Calculations on Ti2Se2S (Immm) with DFT-r2SCAN yield a volume of 19 Å³/atom.
Calculations on Hg3AsF6 (Immm) with rev-vdW-DF2 yield a volume of 25 Å³/atom.
With r2SCAN+rVV10, we obtain for NaLaSnSe4 (P21) a volume of 29 Å³/atom.
In the lab, LiPtAl2 (Fm-3m) shows a volume of 13.44 Å³/atom (diffraction). Calculations on LiPtAl2 (Fm-3m) with DFT-PBEsol yield a volume of 14 Å³/atom.
With DFT-r2SCAN, we obtain for K3TbCl6 (R3) a volume of 33 Å³/atom.
Measurements on Sb2O3 (Fd-3m) find a volume of 17.10 Å³/atom (diffraction). With r2SCAN+rVV10, we obtain for Sb2O3 (C2/m) a volume of 18 Å³/atom.
Calculations on Mg2Ru2Ge (I4/mmm) with DFT-r2SCAN yield a volume of 16 Å³/atom.
Calculations on K2BaSnS4 (Cm) with r2SCAN+rVV10 yield a volume of 28 Å³/atom.